- Ir4P4TeSe3 (R3, no. 146): HSE06 hybrid DFT lowest zone-centre optic mode frequency (negative when imaginary) 126.0 1/cm
- Sn5Pb3O12 (P1): mBEEF calculated bandgap energy 0.5 eV
- BeZn4S4Te (R3m, no. 160): r2SCAN meta-GGA calculated bandgap energy 0.8 eV
- Sn3Hg2PbS6 (tin mercury lead sulfide) (P-31m, no. 162): DFT-LDA (remark: doubtful: the cell and its end members may not have kept one structure) SnHgS2–SnPbS2 mixing energy (P-3m1 endmembers as reference) 14.78 meV atom⁻¹
- intermetallic Ca2MgPd2 (Immm, no. 71): HSE06 hybrid DFT V/N 23 Å^3/atom
- Ga4AlP4As (I-4m2, no. 119): SCAN+rVV10 directional harmonic mean hole mass ⟨1/mh*⟩⁻¹ 0.247 m_e
- Ba6Te2S3Se (C2, no. 5): r2SCAN meta-GGA average nearest-neighbor distance at the 6-coordinate Ba site 3.344 Å
- NbMo3CN3 (P3m1): DFT (PBEsol) (remark: without LO-TO splitting) highest phonon wavenumber at q = 0 (without LO–TO splitting) 688 1/cm
- LiTaN2 (lithium tantalum nitride) (I-42d, no. 122): DD-r2SCANH calculated smallest valence-to-conduction band gap at the same k-point 3.808 eV
- intermetallic TiTaCr4 (F-43m, no. 216), -2% equibiaxial strain in (110): r2SCAN+rVV10 density of states within about 0.2 eV of the Fermi energy 0.560 states/eV per atom, strain energy Es 12.91 meV atom⁻¹, mean in-plane stress σ∥ (positive = tensile) -7.869 GPa
- Nb4Ta3Mo2 (P-3m1): HSE06 hybrid DFT (remark: doubtful) density of states within about 0.2 eV of the Fermi energy 0.848 states/eV per atom
- intermetallic Cd2ScZn (F-43m, no. 216): r2SCAN meta-GGA enthalpy of formation -0.2 eV atom⁻¹
- HfSiGe2O8 (P2/m, no. 10): HSE06 hybrid DFT calculated bandgap energy 3.7 eV
- niobium monosulfide (P-6m2, no. 187): vdW-DF-cx V/N 15 Å^3/atom; vs experiment: volume = 15.55 Å³/atom (diffraction)
- Mg2BeHg3Se3Te3 (Cm): DFT (PBEsol) enthalpy of formation -0.5 eV atom⁻¹
- intermetallic MnCoNi3 (Cm, no. 8): MACE-MPA-0 (machine-learned potential) incompressibility 168 GPa